HSEsol predicts that the (100) surface of LaZnSbO [P4/nmm] (6.3 Å film) (remark: doubtful: the step to a band edge, which was taken from another method's bands, may not hold here) has an electron affinity (EA) of 2.56 eV. vdW-DF-cx predicts that Cr_W in WVS₄ [P6̄m2, No. 187] (substituted fraction x = 1/4) has a density of electronic states g(E) within roughly 0.4 eV on either side of the Fermi level of 0.336 states/eV per atom, a spin polarization near the Fermi level of -13.23 %, a net μ_spin per cell of 2.378 μ_B and a max. atomic spin moment ms of 0.610 μ_B. GFN1-xTB (tight binding) predicts that Al₂GaAs₃ [Cmc2₁, No. 36] has a mean atomic volume of 22.4 Å^3/atom. r²SCAN gives a neutral Al-on-In antisite in Al3InN4 [P-43m] (32-atom cell, from the pure elements) an energy of formation of -3.41 eV. rev-vdW-DF2 predicts that an isolated sheet of ScGe₂SbS₅ [P3m1, No. 156] (1 ML) (remark: doubtful) has an electron affinity (EA) of 5.69 eV. rev-vdW-DF2 predicts that IrNiGeSi [Pmc2₁, No. 26] (remark: doubtful: it includes the strain energy of another functional's geometry) has a formation energy of -0.46 eV/atom. LAK predicts that the (10-10) surface of wurtzite ZnS [P63mc] (13.3 Å film) (remark: doubtful: it includes the strain energy of another functional's geometry) has a surface energy γ of 0.54 J/m². SevenNet-0 (machine-learned potential) gives In₂AlGaN₄ [Pm, No. 6] a maximum phonon frequency at Γ (simulation cell) of 656.4 cm^-1 and a ΔE_mix vs. Pmc21 InGaN₂ and Pmc21 InAlN₂ of 1.525 meV per atom. PBEsol gives the (100) facet of LaAgOS (lanthanum silver oxysulfide) [P4/nmm, No. 129] (film 4.0 angstroms in thickness) a surface energy γ of 0.80 J/m². PBE predicts that VMo₃N₄ [P3̄m1, No. 164] has a density of electronic states g(E) within roughly 0.4 eV on either side of the Fermi level of 0.421 states/eV per atom. Experimentally, La2Sn2O7 (Fd-3m) has a = 10.697 Å (cubic pyrochlore, powder XRD). r²SCAN predicts that La2Sn2O7 [Fd-3m] has a lattice constant a of 10.73 angstrom. LDA gives the (100) facet of orthorhombic nickel germanide (film 5.3 angstroms in thickness) (remark: doubtful: it includes the strain energy of another functional's geometry) a surface energy γ of 2.00 J/m². HSEsol predicts that an isolated sheet of InSb₃Te₆ (remark: doubtful) has an electron affinity (EA) of 4.58 eV. PBE gives InAlO₃ [R3c, No. 161] an effective mass of electrons of 0.27 m_0. PBEsol gives neutral Cd_Hg in Cd₃HgSe₄ [P4̄3m, No. 215] (32-atom cell, chemical potentials of the pure elements) an energy of formation of -0.74 eV. LDA gives YTaC₂ [R3̄m, No. 166] an incompressibility of 236 GPa.